First-principles data

- VCu₂O₅ (space group P1̄): DFT (r2SCAN) maximum local magnetic moment 0.92 μB, saturation magnetisation μ_0M_s 0.00 T, energy advantage of parallel spin alignment over the best alternative arrangement -7 meV per magnetic atom
- OsNaCs₂O₆ (space group P1): DFT (r2SCAN) (remark: the magnetic order is undecided) maximum local magnetic moment 0.78 μB, saturation magnetisation μ_0M_s 0.07 T, energy advantage of parallel spin alignment over the best alternative arrangement -2 meV per magnetic atom
- Ru₃Fe (space group P6₃/mmc): DFT (r2SCAN) maximum local magnetic moment 2.59 μB, saturation magnetisation μ_0M_s 0.22 T, magnitude of the spin polarisation P at the Fermi energy 16 %, energy advantage of parallel spin alignment over the best alternative arrangement 6 meV per magnetic atom
- ScMnMgO₄ (space group C2/c): r²SCAN+U maximum local magnetic moment 3.34 μB, saturation magnetisation μ_0M_s 0.00 T, energy advantage of parallel spin alignment over the best alternative arrangement -29 meV per magnetic atom
- Fe3CoIr2 (space group Cmmm): DFT (r2SCAN) maximum local magnetic moment 3.13 μB, saturation magnetisation μ_0M_s 1.91 T, magnitude of the spin polarisation P at the Fermi energy 49 %
- Fe₂Sr₃B₄C₄AsP (space group Aea2): DFT-PBEsol (remark: the magnetic order is undecided) maximum local magnetic moment 0.45 μB, saturation magnetisation μ_0M_s 0.00 T, magnitude of the spin polarisation P at the Fermi energy 0.00 %, energy advantage of parallel spin alignment over the best alternative arrangement -3 meV per magnetic atom
- Al₅Fe₂Ge₃ (space group R3̄m): DFT (r2SCAN) maximum local magnetic moment 1.38 μB, saturation magnetisation μ_0M_s 0.00 T, magnitude of the spin polarisation P at the Fermi energy 0.00 %, energy advantage of parallel spin alignment over the best alternative arrangement -84 meV per magnetic atom
- LiCoMnO4 (space group Imma): r²SCAN+U maximum local magnetic moment 2.66 μB, saturation magnetisation μ_0M_s 0.00 T, energy advantage of parallel spin alignment over the best alternative arrangement -1.5 meV per magnetic atom
- WNi₂O₆ (space group P4₂/mnm): r²SCAN+U maximum local magnetic moment 1.14 μB, saturation magnetisation μ_0M_s 0.00 T, energy advantage of parallel spin alignment over the best alternative arrangement -6 meV per magnetic atom
- OsRhPb₂O₆ (space group C2/m): DFT (r2SCAN) maximum local magnetic moment 1.17 μB, saturation magnetisation μ_0M_s 0.00 T, energy advantage of parallel spin alignment over the best alternative arrangement -15 meV per magnetic atom
- Mn₃Ti₂Ge (space group P6₃/mmc): DFT (r2SCAN) (remark: the magnetic order is undecided) maximum local magnetic moment 2.62 μB, saturation magnetisation μ_0M_s 0.14 T, magnitude of the spin polarisation P at the Fermi energy 29 %
- TcAu2Tl5 (space group P4/nmm): DFT (r2SCAN) maximum local magnetic moment 2.15 μB, saturation magnetisation μ_0M_s 0.00 T, magnitude of the spin polarisation P at the Fermi energy 0.00 %, energy advantage of parallel spin alignment over the best alternative arrangement -20 meV per magnetic atom
- YNiRuIrPdZn (space group Cm): DFT (r2SCAN) (remark: the magnetic order is undecided) maximum local magnetic moment 0.32 μB, saturation magnetisation μ_0M_s 0.01 T, magnitude of the spin polarisation P at the Fermi energy 1 %, energy advantage of parallel spin alignment over the best alternative arrangement 0.0 meV per magnetic atom
- Nb₆MnO₄ (space group P4/mmm): DFT-PBEsol maximum local magnetic moment 2.83 μB, saturation magnetisation μ_0M_s 0.00 T, magnitude of the spin polarisation P at the Fermi energy 0.00 %, energy advantage of parallel spin alignment over the best alternative arrangement -63 meV per magnetic atom
- V3In2Sn5 (space group Fmm2): DFT (r2SCAN) maximum local magnetic moment 2.25 μB, saturation magnetisation μ_0M_s 0.00 T, magnitude of the spin polarisation P at the Fermi energy 0.00 %, energy advantage of parallel spin alignment over the best alternative arrangement -68 meV per magnetic atom
- Cr₂NiBeO₅ (space group Pbam): DFT (r2SCAN) maximum local magnetic moment 2.46 μB, saturation magnetisation μ_0M_s 0.14 T, energy advantage of parallel spin alignment over the best alternative arrangement -37 meV per magnetic atom
- MnLa₂BaO₆ (space group Immm): r²SCAN+U maximum local magnetic moment 2.59 μB, saturation magnetisation μ_0M_s 0.00 T, energy advantage of parallel spin alignment over the best alternative arrangement -29 meV per magnetic atom
- MoCrYN₄ (space group Pnma): DFT (r2SCAN) maximum local magnetic moment 2.43 μB, saturation magnetisation μ_0M_s 0.00 T, energy advantage of parallel spin alignment over the best alternative arrangement -10 meV per magnetic atom
- W₂Fe₄MgBa₅KRbO₁₉ (space group P6₃mc): DFT (r2SCAN) maximum local magnetic moment 3.64 μB, saturation magnetisation μ_0M_s 0.00 T, energy advantage of parallel spin alignment over the best alternative arrangement -449 meV per magnetic atom
- AlNb3O6 (space group R3m): DFT (r2SCAN) (remark: the magnetic order is undecided) maximum local magnetic moment 0.37 μB, saturation magnetisation μ_0M_s 0.04 T, magnitude of the spin polarisation P at the Fermi energy 85 %, energy advantage of parallel spin alignment over the best alternative arrangement 0.0 meV per magnetic atom
- MnRhO₅Se (space group Pna2₁): r²SCAN+U+rVV10 maximum local magnetic moment 3.48 μB, saturation magnetisation μ_0M_s 0.54 T, energy advantage of parallel spin alignment over the best alternative arrangement 1 meV per magnetic atom
- V₂MgO₄ (space group I4₁/a): r²SCAN+U maximum local magnetic moment 1.51 μB, saturation magnetisation μ_0M_s 0.00 T, energy advantage of parallel spin alignment over the best alternative arrangement -24 meV per magnetic atom [experiment: V2MgO4 (tetragonally distorted spinel, I-4m2): ordered moment 0.47 μB (for V, neutron diffraction)]
- Nb₄SiS₈ (space group F4̄3m): r²SCAN+rVV10 maximum local magnetic moment 0.22 μB, saturation magnetisation μ_0M_s 0.00 T, magnitude of the spin polarisation P at the Fermi energy 0.00 %, energy advantage of parallel spin alignment over the best alternative arrangement -9 meV per magnetic atom
- V₃O₇ (trivanadium heptoxide) (space group C2/c): DFT (r2SCAN) (remark: the magnetic order is undecided) maximum local magnetic moment 0.39 μB, saturation magnetisation μ_0M_s 0.10 T, energy advantage of parallel spin alignment over the best alternative arrangement 0.0 meV per magnetic atom
- Sr2Mo2O5 (space group Cmcm): DFT (r2SCAN) maximum local magnetic moment 0.88 μB
- Cu2SeO6 (space group P-1): r²SCAN+U maximum local magnetic moment 0.71 μB, saturation magnetisation μ_0M_s 0.11 T, energy advantage of parallel spin alignment over the best alternative arrangement -25 meV per magnetic atom
- MnS (manganese sulfide) (space group I4/m): hybrid DFT (HSE06) maximum local magnetic moment 4.28 μB, saturation magnetisation μ_0M_s 0.00 T, energy advantage of parallel spin alignment over the best alternative arrangement -125.4 meV per magnetic atom [experiment: MnS (α, Fm-3m): ordered moment 5 μB (for Mn, 4.2 K)]
- LaMnCuGe2 (space group I-4m2): DFT (r2SCAN) maximum local magnetic moment 3.72 μB, saturation magnetisation μ_0M_s 0.49 T, magnitude of the spin polarisation P at the Fermi energy 34 %, energy advantage of parallel spin alignment over the best alternative arrangement 71 meV per magnetic atom
- V2SiO4 (space group Fddd): r²SCAN+U maximum local magnetic moment 2.20 μB, saturation magnetisation μ_0M_s 0.00 T, energy advantage of parallel spin alignment over the best alternative arrangement -106 meV per magnetic atom
- MnScN2 (space group P21/c): hybrid DFT (HSE06) maximum local magnetic moment 3.33 μB, saturation magnetisation μ_0M_s 0.00 T, energy advantage of parallel spin alignment over the best alternative arrangement -87 meV per magnetic atom
- Fe4SnSe3S2 (space group I4/mmm): r²SCAN+rVV10 maximum local magnetic moment 2.97 μB, saturation magnetisation μ_0M_s 0.00 T, magnitude of the spin polarisation P at the Fermi energy 0.00 %, energy advantage of parallel spin alignment over the best alternative arrangement -220 meV per magnetic atom
- Fe2SeS2 (space group Pmmn): r²SCAN+rVV10 maximum local magnetic moment 3.19 μB, saturation magnetisation μ_0M_s 0.00 T, energy advantage of parallel spin alignment over the best alternative arrangement -474 meV per magnetic atom